| crystal | space group | system | theory | remark | electron affinity [eV] | expt. |
|---|---|---|---|---|---|---|
| rock-salt AgCl | #225 | (1 1 0) slab, film thickness 11.9 Å | PBE | - | 4.7 | AgCl (Fm-3m): electron affinity = 3 eV |
| monoclinic ZrO₂ | #14 | (0 0 1) slab, film thickness 5.2 Å | LDA | - | 3.7 | ZrO2 (phase not stated): electron affinity = 2.5 eV |
| In5GaTe6 | - | sheet | LAK | - | 3.5 | - |
| BiSbSeTe₂ | #160 | ultrathin sheet, 2 layers thick | PBE+D3(BJ) | doubtful | 4.5 | - |
| AlIn₂PAs₂ | #8 | (0 1 0) slab, film thickness 4.1 Å | LDA | - | 3.9 | - |
| LuLaO₃ | #156 | (112̄0) slab, film thickness 7.5 Å | HSE06 | - | 1.2 | - |
| B₂NP | #160 | (112̄0) slab, film thickness 8.7 Å | LAK | - | 4.3 | - |
| ordered W₀.₅Mo₀.₅Te₂ | #51 | ultrathin sheet, 2 layers thick | r2SCAN | - | 3.8 | - |
| 3C-SiC | - | (1 1 0) slab, 6.2 Å slab, dangling bonds saturated with H | PBEsol | - | 2.6 | - |
| ordered Ge₀.₁₂₅Si₀.₈₇₅ | #35 | (0 1 0) slab, 4.7 Å slab, dangling bonds saturated with H | PBE | - | 4.0 | - |
| zinc-blende GaP | - | (1 1 0) slab, film thickness 5.8 Å | r2SCAN | - | 5.0 | electron affinity = 3.74 eV ((110) face, photoemission ionisation energy less the band gap) |
| ordered ZrS₀.₅Se₁.₅ | #8 | ultrathin sheet, 2 layers thick | LDA | - | 5.5 | - |
| ordered Hf₀.₅Zr₀.₅O₂ | #4 | (0 0 1) slab, film thickness 10.5 Å | HSE06@PBE | - | 1.3 | - |
| Al₃PAs₂ | #156 | (112̄0) slab, film thickness 10.0 Å | HSEsol | - | 4.5 | - |
| RbGeCl₃ | #11 | (1 0 0) slab, film thickness 10.9 Å | SCAN | - | 2.0 | - |
| ordered MoS₁.₅Te₀.₅ | - | ultrathin sheet | r2SCAN | doubtful | 4.6 | - |
| MgSn2Br6 | P-31m | (10-10) surface, 12.2 Å film | vdW-DF-C09 | - | 3.7 | - |
| Ta2O5 | Pmmn | (010) surface, 19.7 Å film | PBE | - | 4.4 | Ta2O5 (phase not stated): electron affinity = 3.3 eV |
| tetragonal HfO₂ | - | (1 0 0) slab, film thickness 7.1 Å | r2SCAN | - | 1.8 | HfO2 (phase not stated): electron affinity = 2.5 eV |
| ordered Ga₀.₂Al₀.₈Sb | #44 | (1 0 0) slab, film thickness 6.5 Å | r2SCAN | - | 4.8 | - |
| layered hexagonal AlN | - | (0001) slab, film thickness 10.5 Å | SCAN | - | 1.7 | AlN (P63mc): electron affinity = 1.9 eV |
| GaIn₂P₃ | #44 | (0 1 0) slab, film thickness 18.2 Å | PBEsol | - | 4.1 | - |
| CdTe | - | film, in (110) orientation,, ≈9-Å-thick layer | HSE06@PBE | - | 3.5 | - |
| SnPbO₂ | #99 | ultrathin sheet, 1-layer slab | r2SCAN | doubtful | 3.1 | - |